DFT results

1. filled skutterudite CeOs4P12: BEEF-vdW magnetization M 0.00 μ_B/atom
2. γ′-Ni3Al in Pm-3m: LDA magnetization M 0.12 μ_B/atom [experimental value: saturation moment per atom = 0.0575 μB (L12)]
3. half-Heusler GdPdBi: PBE+D3 (remark: in its own antiferromagnetic order) magnetization M 0.00 μ_B/atom
4. Cs2CuCl4 in Pnma, #62: HSE06 magnetization M 0.14 μ_B/atom [experimental value: Cs2CuCl4 (tetragonal layered, I4/mmm): saturation moment per atom = 0.1557 μB (in the basal plane, 2 K, SQUID magnetization)]
5. inverse spinel MgFe2O4 in Imma, #74: r²SCAN+U magnetization M 0.00 μ_B/atom [experimental value: MgFe2O4 (spinel, Fd-3m): saturation moment per atom = 0.157 μB (0 K)]
6. Co3S4 in Fd-3m: revPBE (remark: in its own antiferromagnetic order) magnetization M 0.00 μ_B/atom
7. bcc Fe in Im-3m: PBE0 magnetization M 2.87 μ_B/atom [experimental value: saturation moment per atom = 2.219 μB (bcc)]
8. Mn3B4 in Immm, #71: r²SCAN+rVV10 magnetization M 1.00 μ_B/atom
9. YNi2B2C in I4/mmm, #139: rev-vdW-DF2 magnetization M 0.00 μ_B/atom
10. Li2EuGeS4 in I-42m, #121: r²SCAN0 (remark: in its own antiferromagnetic order) magnetization M 0.00 μ_B/atom
11. CdCl2-type CoCl2 in R-3m: HSE06 (remark: in its own antiferromagnetic order) magnetization M 0.00 μ_B/atom
12. EuIr2Si2 in I4/mmm, #139: HSE06+D3 magnetization M 1.40 μ_B/atom
13. NaMnF3 in Pnma: vdW-DF-cx (remark: in its own antiferromagnetic order) magnetization M 0.00 μ_B/atom
14. B2 LuIr in Pm-3m: LAK (remark: in its own antiferromagnetic order) magnetization M 0.00 μ_B/atom
15. Ni3V2O8 in Cmce: r²SCAN+D3 magnetization M 0.15 μ_B/atom
16. BaDy2CuO5 in Pnma, #62: r²SCAN+D3 (remark: in its own antiferromagnetic order; 4f moments left out) magnetization M 0.00 μ_B/atom
17. tetragonal Mn2B: HSEsol magnetization M 2.25 μ_B/atom
18. LaV2Al20 in Fd-3m, #227: r²SCAN+rVV10 magnetization M 0.00 μ_B/atom
19. TmPt2 in Fd-3m: HSEsol (remark: 4f moments left out) magnetization M 0.00 μ_B/atom
20. A15 Cr3Ga in Pm-3n: BLYP magnetization M 0.00 μ_B/atom
21. Co3Al2Si3O12 garnet: vdW-DF-cx (remark: in its own antiferromagnetic order) magnetization M 0.00 μ_B/atom
22. hexagonal Sc3In in P6_3/mmc, #194: revTPSS magnetization M 0.35 μ_B/atom [experimental value: net moment = 0.0338 μB/atom (extrapolated to 0 K, by magnetisation measurements)]
23. YbB6 in Pm-3m, #221: MS2 magnetization M 0.03 μ_B/atom
24. dhcp La in P63/mmc: MS2 magnetization M 0.00 μ_B/atom